## gallium nitride, -0.5% equibiaxial strain in (0001)
GFN1-xTB (tight binding) results
energy relative to the unstrained cell: 0.425 meV/atom
mean in-plane stress, positive in tension: -1.067 GPa

## bismuth iron aluminum oxide Bi2FeAlO6 (space group C2/m)
DFT-PBEsol results
remark: doubtful
largest spin moment on one atom: 2.233 μB

## wurtzite magnesium telluride, at p = 3 GPa
MACE-MPA-0 (machine-learned potential) results
volume: 32.1 Å³ per atom
experimental value: MgTe (P63mc) at ambient pressure: volume 32.42 Å³/atom (diffraction)

## potassium lanthanum tantalum oxide KLa2TaO6 (space group P21/c)
optB88-vdW results
mean electron effective mass: 1.05 electron masses

## 15R-silicon carbide (space group R3m)
WC results
calculated smallest direct gap: 3.178 eV
experimental value: SiC (cubic, F-43m): smallest direct gap 6.0 eV (300 K)

## Fe3Co10Pt intermetallic (space group P3m1), -1% equibiaxial strain in (0001)
DFT-PBEsol results
density of states within about 0.4 eV of the Fermi level: 1.173 states/eV per atom
spin polarisation near the Fermi level: -33.42 %
largest spin moment on one atom: 2.235 μB
energy relative to the unstrained cell: 3.324 meV/atom
mean in-plane stress, positive in tension: -4.976 GPa

## strontium cadmium fluoride SrCdF4 (space group P4/mmm)
DFT-PBEsol results
remark: without LO-TO splitting
highest zone-center phonon frequency: 376 cm⁻¹

## Al3BN4 (space group Cmc21)
DFT-PBE results
static dielectric constant: 9.8

## In3Ga3Se5Te (space group Cm)
PET-OMAD-S+D3(BJ) (machine-learned potential) results
volume: 25.9 Å³ per atom

## LaTaO4 (space group P-4m2)
DFT-PBEsol results
volume: 12.3 Å³ per atom
experimental value: LaTaO4 (Cmc21): volume 13.72 Å³/atom (diffraction)

## cubic perovskite YAlO3 (space group Pm-3m), at 15 GPa
HSE06@PBE results
calculated band gap: 4.79 eV

## KNaPt4Se3S3 (space group Cm), -0.8% equibiaxial strain in (001)
HSE06@PBE results
calculated smallest direct gap: 1.799 eV

## V2CrB2 (space group P4/mbm)
DFT-PBE results
net magnetic moment: 0.00 μB per atom

## CuAgB2H8 (space group P3m1)
DFT-PBEsol results
volume: 8.9 Å³ per atom

## palladium
WC results
bulk modulus: 204 GPa
experimental value: bulk modulus 181 GPa (fcc, 298 K)

## titanium indium aluminum oxide Ti4InAlO2 (space group P-6m2), +1.6% equibiaxial strain in (10-10)
DFT-PBE results
density of states within about 0.2 eV of the Fermi level: 0.684 states/eV per atom
energy relative to the unstrained cell: 5.922 meV/atom
mean in-plane stress, positive in tension: 4.404 GPa